Computed values

| Compound | Space group | Functional | Theoretical energy gap [eV] | experiment |
|---|---|---|---|---|
| BaYb4Te5 | No. 166 | HSE06 | 0.94 | - |
| BiPdO2 | No. 11 | HSE06 with spin-orbit coupling | 0.00 | - |
| MgMoO4 (magnesium molybdate) | No. 2 | r2SCAN | 4.45 | MgMoO4 (C2/m): band gap = 4.97 eV (single crystal, optical absorption edge) |
| MgGa2GeP4 | No. 82 | DD-r²SCANH with spin-orbit coupling | 1.73 | - |